Computed values

Within CAM-B3LYP, AgAlTe2 (I-42d) (on the r2SCAN+rVV10 structure) is found to have a calculated lowest direct bandgap of 4.59 eV. Measurements on AgAlTe2 (I-42d) find a band gap of 2.2 eV (chalcopyrite).
farringtonite (tribasic magnesium phosphate) was studied in r²SCANh, where its calculated lowest direct bandgap equals 6.92 eV.
Cd₄P₂I₃ (Pbca, no. 61) (on the r2SCAN+rVV10 structure) was studied in B3LYP, where its calculated lowest direct bandgap equals 2.69 eV.
cotunnite-type calcium dihydride (Pnma, no. 62) was studied in LAK, where its calculated lowest direct bandgap equals 4.44 eV.
Within an optimally tuned hybrid with spin-orbit coupling, CdCl2 (R-3m) (on the r2SCAN+rVV10 structure) is found to have a calculated lowest direct bandgap of 6.69 eV. As measured, CdCl2 (R-3m) has a band gap of 6.4 eV (single crystal, near-normal-incidence reflectance).
Within G₀W₀@PBE, B1 lithium chloride (on the r2SCAN structure) is found to have a calculated lowest direct bandgap of 9.11 eV. Measurements on LiCl (Fm-3m) find a band gap of 9.4 eV.
Within RPBE, BiSeI (bismuth selenide iodide) (Pnma, no. 62) (remark: it relaxed far from the starting structure) is found to have a calculated lowest direct bandgap of 1.99 eV. Measurements on BiSeI (Pnma) find a smallest direct gap of 1.39 eV (film, room-temperature photoluminescence peak).
Within TASK, α-antimony tritelluride (on the r2SCAN+rVV10 structure) is found to have a calculated lowest direct bandgap of 0.46 eV.
Within r²SCANh, MnSO₄ (manganese sulphate) (Cmcm, no. 63) is found to have a calculated lowest direct bandgap of 5.40 eV.
double perovskite Ba2MgWO6 (Fm-3m) was studied in PBE+D3, where its calculated lowest direct bandgap equals 2.98 eV.
AlVTe₂O₈ (P2₁/c, no. 14) was studied in DFT (r2SCAN), where its calculated lowest direct bandgap equals 3.07 eV. Experimentally, AlVTe2O8 (P21/c) has a band gap of 2.9 eV (UV-vis diffuse reflectance).
Within HISS, Ba₅Ta₄O₁₅ (P3̄m1, no. 164) (on the r2SCAN structure) is found to have a calculated lowest direct bandgap of 5.22 eV.
monoclinic diboron trisulfide was studied in r²SCAN0, where its calculated lowest direct bandgap equals 4.28 eV.
Within an optimally tuned hybrid with spin-orbit coupling, rocksalt rubidium fluoride (Fm3̄m, no. 225) (on the r2SCAN structure) is found to have a calculated lowest direct bandgap of 10.88 eV. Experiment gives RbF (Fm-3m) a band gap of 10.3 eV (rock salt, mostly low-temperature values).
Within r²SCAN0, ThO₂ (thorium oxide) (Fm3̄m, no. 225) is found to have a calculated lowest direct bandgap of 7.28 eV. In experiments on it, the band gap is 5.4 eV (fluorite (cubic), single crystal, spectroscopic ellipsometry).
Within r²SCAN0, RuIn₃ (P4₂/mnm, no. 136) is found to have a calculated lowest direct bandgap of 1.84 eV.